First-principles data

Task: estimate the r2SCAN result for a randomly mixed alloy of Ag0.125Cu0.875AlS2 (space group I-42d).
Answer: volume 19 A^3/atom

Task: estimate the r²SCAN+rVV10 result for intermetallic Ca2LaIr (space group Amm2).
Answer: volume 33 A^3/atom

Task: estimate the r2SCAN result for a randomly mixed alloy of Y1.5Gd0.5WO6 (space group P212121).
Answer: volume 13 A^3/atom

Q: What does r2SCAN give for a randomly mixed alloy of Hf0.75Ti0.25Si (space group Pnma)?
A: The volume is 16 A^3/atom.

Task: estimate the r²SCAN+rVV10 result for a randomly mixed alloy of MoO0.513S1.487 (space group R3m).
Answer: volume 17 A^3/atom

Q: What does r²SCAN+U give for the barium nickel oxide Ba6Ni5O15 (space group R32)?
A: The volume is 14 A^3/atom.

Q: What does r2SCAN give for dolomite-type SrSnB2O6 (space group R-3)?
A: The volume is 12 A^3/atom.
Experiment gives SrSnB2O6 (R-3) a volume of 11.82 Å³/atom (diffraction).

Task: estimate the r2SCAN result for a randomly mixed alloy of Bi0.5Ca1.5Ru2O7 (space group Fd-3m).
Answer: volume 12 A^3/atom

Q: What does r²SCAN+U give for a randomly mixed alloy of Sn0.625V0.375O2 (space group P42/mnm)?
A: The volume is 11 A^3/atom.

Task: estimate the r²SCAN+rVV10 result for a random alloy of PtSe1.771S0.229 (space group P-3m1).
Answer: volume 21 A^3/atom

Task: estimate the r²SCAN+rVV10 result for the strontium bismuth tantalum oxide SrBi2Ta2O9 (space group Cmc21).
Answer: volume 16 A^3/atom
Measurements on it find a volume of 14.20 Å³/atom (diffraction).

Task: estimate the r2SCAN result for a random alloy of SrHf0.75Sn0.25O3 (space group I4/mcm) (remark: The cell didn't keep the structure that is given, since the atoms of one kind of site moved 0.32 Å together, so its values are those of a distorted form).
Answer: volume 14 A^3/atom